Computed values

crystal; space group; case; method; remark; result; measured
SrGaSnH; P3m1, #156; P(Sn) center, on 1 of 9 sublattice sites; HSE06; -; "calculated E_gap (HOMO-LUMO) 0.000 eV; largest local spin magnetic moment μ_spin 0.067 μ_B"; -
2H-gallium antimonide (10-10) surface; -; 11.2 Å slab; PET-MAD-S 1.6 (machine-learned potential); -; surface energy γ 0.49 J/m^2; -
ScInO3; R-3, #148; -; LDA; -; reciprocal of the direction-averaged inverse hole effective mass 1.807 m0; -
dhcp cobalt; -; -; PBEsol; -; "unit-cell parameter a 2.463 Å; lattice parameter c 7.975 Å; ρ_calc 9.339 g/cm^3; mean distance to the closest neighbouring atom 2.449 Å; minimum nearest-neighbour distance 2.449 Å"; Co (α, hexagonal, P63/mmc): density = 8.9 g/cm³
graphite (carbon); P63/mmc, #194; two-dimensional (2D) nanosheet, layer count 3; r²SCAN; doubtful; work function 4.36 eV; C (graphene monolayer, P63/mmc): work function = 4.4 eV (monolayer, UPS)
Bi3SbTe6; Pm, #6; -; PBE+D3(BJ); -; "unit-cell parameter a 7.551 Å; b 4.355 Å; lattice parameter c 10.39 Å; ρ_calc 7.580 g/cm^3; mean distance to the closest neighbouring atom 3.066 Å; β (conventional cell) 104.0 deg"; -
CuVOTe; P4/nmm, #129; -; PBEsol; -; "electronic DOS in a window of about ±0.2 eV centered on the Fermi energy 0.514 states/eV per atom; DOS spin polarization near E_F 74.85 %; largest local spin magnetic moment μ_spin 1.998 μ_B"; -
Hf3SSe5; R3, #146; two-dimensional (2D) nanosheet, layer count 2; LDA; -; effective mass of electrons 0.35 m0; -
PtNiSi2; Pmn21, #31; Fe(Pt) center, with 25% iron; PBE; -; "unit-cell parameter a 3.457 Å; b 5.307 Å; lattice parameter c 5.835 Å; average bond length at the dopant site (10 nearest neighbors) 2.501 Å; per-atom volume change ΔV/V_0 -3.634 %"; -
InSbSe3; R3m, #160; two-dimensional (2D) nanosheet, number of layers: 1; r²SCAN+D3(BJ); -; "mean distance to the closest neighbouring atom 2.758 Å; out-of-plane distance between the outermost atoms 6.556 Å; unit-cell parameter a 3.997 Å"; -
SnSiO4 (010) surface; Cmmm, #65; 12.9 Å slab; LDA; -; ionization energy 7.76 eV; -
β-LiPb (110) surface; -; 7.4 Å slab; PBEsol; -; surface energy γ 0.54 J/m^2; -
InGaSe2; P63mc, #186; -; PBE+D3; doubtful: it includes the strain energy of another functional's geometry; formation enthalpy -0.54 eV/atom; -
thortveitite-type zinc pyrophosphate; -; -; PBE; -; average bond length from Zn to its 4 closest atoms 2.063 Å; -
Hg4SeS3; P-43m, #215; -; WC; doubtful: it includes the strain energy of another functional's geometry; mixing energy relative to HgS and HgSe in the F-43m structure 3.882 meV per atom; -
W2S3Se; Pm; sheet, 1 layer; vdW-DF; doubtful; ionization energy 5.97 eV; -
FeNi2; Pmmm; (110) surface, 8.1 Å film; LDA; -; magnetization M 1.32 μB/atom; -
Ga2PSb; R3m; (11-20) surface, 6.2 Å film; vdW-DF; -; calculated band gap 0.26 eV; -
NbS2Cl2; C2/m; -; LDA; -; "calculated largest energy gap near the Fermi level 1.298 eV; calculated E_gap (HOMO-LUMO) 1.298 eV"; band gap = 1.89 eV (single crystal, 298 K, indirect, optical absorption)
BaCu2S2 (100) surface; I4/mmm, #139; 5.8 Å slab; rev-vdW-DF2; -; ionization energy 3.71 eV; -
tantalum arsenide; -; (100)-cut slab, approximately 9 Å thick; SCAN; -; work function 4.85 eV; -
Pb2SnTiO6; R3m, #160; Sb(Pb) center (site 2 of 2), on 1 of 6 sublattice sites; r²SCAN; doubtful: the moment doesn't fit the electron count, so bands are partly filled on this k-mesh; "total spin magnetic moment of the cell 0.892 μ_B; largest local spin magnetic moment μ_spin 0.634 μ_B"; -
Mg8Si3Ge; Pm-3m, #221; -; WC; -; "v_t (polycrystal) 4.608 km s⁻¹; Debye temperature from elastic wave velocities 543.4 K"; -
Li3SbTe4; P-43m; As substituting for Te, 1 in 16; PBE; -; ΔE_sub 1.67 eV; -